Simulation summary

With LAK, we obtain for β-RuP4 (P-1) a theoretical direct gap E_g^dir of 1.77 eV. In the lab, it shows a band gap of 0.64 eV (h, triclinic, powder, 400 to 550 K, thermal gap, twice the resistivity activation energy, resistivity vs temperature).
Calculations on alpha-BeH2 with vdW-DF3-opt2 yield a bulk elastic modulus of 27 GPa.
Calculations on BaTiSi3O9 (P-6c2) with HSE06+D3 yield an orientation-averaged shear modulus G of 63.0 GPa, an aggregate Young's modulus of 162 GPa, a Poisson's ratio (polycrystalline average) of 0.286, a C11 of 203 GPa, a C12 of 72.4 GPa and a C13 of 88.6 GPa.
Calculations on Li2SiO3 (Cmc2_1) (at the r²SCAN equilibrium geometry) with PBEsol-1/2 yield a theoretical band gap of 7.9 eV.
Calculations on B11 TiAu with GGA-PBE yield a formation energy of -0.4 eV/atom.
Calculations on AlB2-type MgB2 (P6/mmm) with r²SCAN+rVV10 (remark: without LO-TO splitting) yield a top zone-centre optical mode of 708 cm-1.
With SCAN, we obtain for CrB-type ZrPd a lattice parameter a of 3.378 angstrom, a cell parameter along the b axis of 10.363 angstrom and a c of 4.310 angstrom.
With HSE06 with spin-orbit coupling, we obtain for Y3Sc2Al3O12 (Ia-3d) (on the r2SCAN structure) a theoretical band gap of 6.1 eV. Measurements on it find a band gap of 6.0 eV (garnet, 298 K).
With GGA-PBEsol, we obtain for MnBr2 (P-3m1) a lattice parameter a of 3.783 angstrom and a c of 6.512 angstrom. Experiment gives it a = 3.868 Å (CdI2 type).
Calculations on zinc-blende AlAs (F-43m) with r²SCAN+D3 yield a lattice parameter a of 5.653 angstrom. Experimentally, it has a = 5.661 Å (zincblende, 298 K).
With MACE-MPA-0 (a learned potential that was trained on PBE), at its own relaxed structure and not DFT's, we obtain for MgAl2O4 spinel (Fd-3m) a formation energy of -2.9 eV/atom. In the lab, it shows a formation enthalpy of -2300.3 kJ/mol (spinel, 298 K, internally consistent dataset, optimised value).
With r²SCANh, we obtain for CuFeS2 (I-42d) a theoretical direct gap E_g^dir of 1.48 eV. Experimentally, CuFeS2 (I-42d) has a smallest direct gap of 0.76 eV (film, spectroscopic ellipsometry).
With optB88-vdW, we obtain for alpha-SnS a lattice parameter a of 11.405 angstrom, a cell parameter along the b axis of 4.029 angstrom and a c of 4.412 angstrom. Experimentally, it has a = 11.4, b = 4.091, c = 4.21 Å (diffraction, on the paper's own axes).
With PBE0, we obtain for LiCrGe2O6 (P21/c) a theoretical direct gap E_g^dir of 5.56 eV.
With HSE06, Reuss's bound, as under hydrostatic pressure, we obtain for tetragonal zircon BiVO4 (I41/amd) a bulk elastic modulus of 117 GPa. When BiVO4 (C2/c) is measured, the bulk modulus is 150 GPa.
Calculations on tetragonal TlInTe2 (I4/mcm) (on the r2SCAN+rVV10 structure) with G0W0@r²SCAN yield a theoretical direct gap E_g^dir of 1.41 eV.
With PBE+U, we obtain for ilmenite NiTiO3 (R-3) (remark: of the electrons alone, at long wavelengths) an optical refractive index of 2.40 and a n_max − n_min of 0.214.
Calculations on TiAu2 (I4/mmm) with vdW-DF-cx yield a mean atomic volume of 17 Å³/atom. Measurements on it find a volume of 16.74 Å³/atom (diffraction).
With SCAN, we obtain for LaB6 (Pm-3m) a lattice parameter a of 4.143 angstrom. Experimentally, it has a = 4.153 Å (cubic, CsCl type).
With r²SCAN, harmonic, we obtain for Na2IrO3 (C2/m) (remark: without LO-TO splitting) a top zone-centre optical mode of 570 cm-1.
With BLYP, we obtain for filled skutterudite LaOs4Sb12 a v_L of 4.02 km/s, a transverse sound speed c_T of 2.31 km/s and a Debye temperature of 256 K. As measured, it has a Debye temperature of 270 K (single crystal, calorimetric, relaxation calorimetry).
Calculations on akimotoite (MgSiO3) (R-3) with DFT-LDA yield a bulk elastic modulus of 215 GPa. Experiment gives it a bulk modulus of 212 GPa (ilmenite, Brillouin scattering).
With HSE06+D3, we obtain for α-CaSiN2 a mean atomic volume of 12 Å³/atom. When it is measured, the volume is 12.11 Å³/atom (150 K, diffraction).
With BLYP, we obtain for yellow InCl (remark: it relaxed far from the starting structure) a theoretical band gap of 2.5 eV.
Calculations on ZrI3 (Pmmn) with vdW-DF3-opt2 yield a formation energy of -1.0 eV/atom. As measured, ZrI3 (phase not stated) has a formation enthalpy of -1.0299 eV/atom (298 K).
Calculations on Li2ZrF6 (P-31m) with r²SCANh (remark: the highest of several in any direction) yield a zone-centre longitudinal optic mode frequency of 641 cm-1.
With r²SCAN-L, we obtain for NaSb (P2_1/c) a lattice parameter a of 6.726 angstrom, a cell parameter along the b axis of 6.283 angstrom, a c of 12.327 angstrom and a β of 117.10 deg. Measurements on it find a = 6.8, b = 6.34, c = 12.48 Å (experimental cell quoted from Crystal Structures 1, on the paper's own axes).
Calculations on red bronze KMo3O9 (at the r²SCAN equilibrium geometry) with HSE06 with spin-orbit coupling yield a theoretical direct gap E_g^dir of 1.06 eV.
Calculations on Li (Im-3m) with optB86b-vdW yield a mean atomic volume of 20 Å³/atom. In experiments on it, the volume is 21.61 Å³/atom (293 K, diffraction).
With r²SCAN+rVV10, we obtain for ilmenite FeTiO3 a cohesion energy of 6.27 eV/atom.
With BEEF-vdW, we obtain for cubic SrF2 (Fm-3m) a formation energy of -4.1 eV/atom. Experiment gives it a formation enthalpy of -1216.3 kJ/mol, or -4.202 eV/atom (298 K).
With BLYP, we obtain for GdSi (Pnma) a mean atomic volume of 23 Å³/atom. When it is measured, the volume is 22.12 Å³/atom (diffraction).